First-principles data

RuCuAl (Imma), -0.5% uniaxial strain along [001] / DFT (r2SCAN) / longest distance from Ru to its first shell of neighbours: 2.993 Å / mean transverse strain: 0.134 %
SiO2 (I41/amd, No. 141), starting from the anatase phase / RS-DDH / theoretical smallest direct gap: 10.74 eV [expt.: SiO2 (P42/mnm): optical gap = 8.75 eV (single crystal, 290 K, optical absorption threshold)]
SnV (P213, No. 198) / BEEF-vdW / theoretical band gap: 0.0 eV
Ta2CoNiSi2 (R-3m) / hybrid DFT (HSE06) / theoretical band gap: 0.0 eV